Calculated properties

Experiment gives unstrained YC2 (I4/mmm) a volume of 13.95 Å³/atom (diffraction). When tetragonal yttrium dicarbide (-2% (001) biaxial strain) is calculated with SOGGA, the atomic volume is 12.8 Å³ per atom. We ran PET-OMAD-S (machine-learned potential) on cubic Mg$_{6}$GeO$_{8}$ (space group Fm$\bar{3}$m, #225) (-1.5% (001) biaxial strain) and found that its atomic volume is 9.7 Å³ per atom. When tetragonal CaRb$_{2}$Cl$_{2}$I$_{2}$ (space group I4/mmm, #139) (-1% (001) biaxial strain) is calculated with PBEsol, the atomic volume is 36.5 Å³ per atom. We ran rev-vdW-DF2 on CaYS2 (space group R-3m) and found that its atomic volume is 21.6 Å³ per atom. When tetragonal intermetallic Sc$_{3}$Ni$_{2}$Zn (space group P4/mmm, #123) is calculated with PET-OMat-S (machine-learned potential), the atomic volume is 16.8 Å³ per atom. When rhombohedral In$_{7}$P$_{3}$As$_{3}$Sb (space group R3m, #160) is calculated with r2SCAN, the atomic volume is 28.2 Å³ per atom. We ran HSEsol on tetragonal intermetallic Nb$_{5}$Fe (space group P4/mmm, #123) and found that its atomic volume is 16.6 Å³ per atom. When rhombohedral SrCdSn$_{2}$O$_{6}$ (strontium cadmium tin oxide) (space group R3, #146) is calculated with PBEsol, the atomic volume is 13.8 Å³ per atom. In experiments on Ti2Sn (P63/mmc), the volume is 17.81 Å³/atom (diffraction). When hexagonal intermetallic Ti$_{2}$Sn (space group P6$_{3}$/mmc, #194) is calculated with HSE12, the atomic volume is 17.8 Å³ per atom. We ran OFR2 on trigonal Ca$_{2}$H$_{2}$O$_{2}$ClBr (space group P3m1, #156) and found that its atomic volume is 16.1 Å³ per atom. When tetragonal ordered Zr$_{0.5}$Ti$_{0.5}$AgCuIn (space group P$\bar{4}$m2, #115) is calculated with r2SCAN, the atomic volume is 17.2 Å³ per atom. When Be4Se3O (space group P-43m) is calculated with LDA, the atomic volume is 13.5 Å³ per atom. When MgCd3STe3 (space group Pm) is calculated with MACE-MPA-0 (machine-learned potential), the atomic volume is 33.3 Å³ per atom. When orthorhombic calcium dioxide (space group Cmcm, #63) (-3% (001) biaxial strain) is calculated with r2SCAN, the atomic volume is 13.4 Å³ per atom. When LuPO4 (I41/amd) is measured, the volume is 11.45 Å³/atom (diffraction). We ran PBEsol on tetragonal lutetium orthophosphate (space group P4/nbm, #125) and found that its atomic volume is 10.3 Å³ per atom. We ran HISS on SrCaY2Au4Zn4 (space group C2/m) (-1.2% biaxial strain in the (001) plane) and found that its atomic volume is 22.4 Å³ per atom. When Ba3Pt3AlZn2In3 (space group Cm) is calculated with SG4, the atomic volume is 25.8 Å³ per atom. We ran r2SCAN on tetragonal intermetallic Cu$_{2}$InAuSn$_{2}$ (space group P$\bar{4}$m2, #115) and found that its atomic volume is 20.1 Å³ per atom. We ran r2SCAN on monoclinic strontium orthogermanate (space group P2$_{1}$/m, #11) and found that its atomic volume is 15.7 Å³ per atom. We ran HSE06 on orthorhombic Cd$_{2}$OTe (space group Pnma, #62) and found that its atomic volume is 22.9 Å³ per atom. We ran MS-PBEl on rhombohedral BiBaAsB$_{2}$O$_{7}$ (space group R3, #146) and found that its atomic volume is 14.0 Å³ per atom. When Ca2MgNAs (space group P4/mmm) is calculated with MS1, the atomic volume is 19.6 Å³ per atom. We ran HSEsol on monoclinic PbSn$_{2}$ZnS$_{4}$ (lead tin zinc sulfide) (space group Cm, #8) (+1.5% (100) biaxial strain) and found that its atomic volume is 24.7 Å³ per atom. When orthorhombic intermetallic MgPd$_{5}$ (space group Cmmm, #65) is calculated with r2SCAN, the atomic volume is 15.1 Å³ per atom. When tetragonal intermetallic ScNbSn (space group P4/nmm, #129) is calculated with HSE06, the atomic volume is 21.5 Å³ per atom. We ran r2SCAN+rVV10 on orthorhombic AuC$_{2}$N$_{3}$ (space group Cmcm, #63) (-2.4% (001) biaxial strain) and found that its atomic volume is 12.9 Å³ per atom. When monoclinic FrAgF$_{5}$ (francium silver fluoride) (space group C2/m, #12) is calculated with PET-MAD-S 1.6 (machine-learned potential), the atomic volume is 18.4 Å³ per atom. When monoclinic ScPbO$_{2}$F (space group P2$_{1}$/m, #11) is calculated with r2SCAN, the atomic volume is 15.5 Å³ per atom. We ran PET-OMat-S (machine-learned potential) on rhombohedral intermetallic Zr$_{2}$VAl$_{3}$ (space group R$\bar{3}$m, #166) and found that its atomic volume is 17.8 Å³ per atom. When monoclinic ordered Mg$_{0.5}$Zn$_{0.25}$Cd$_{0.25}$Se (space group Cm, #8) (+1% (010) biaxial strain) is calculated with PET-OMAD-S+D3(BJ) (machine-learned potential), the atomic volume is 25.1 Å³ per atom. When tetragonal intermetallic Mo$_{2}$RuNi (space group I4/mmm, #139) is calculated with HSE06, the atomic volume is 13.5 Å³ per atom. When orthorhombic ordered InAs$_{0.8}$P$_{0.2}$ (space group Imm2, #44) is calculated with HSEsol, the atomic volume is 27.1 Å³ per atom.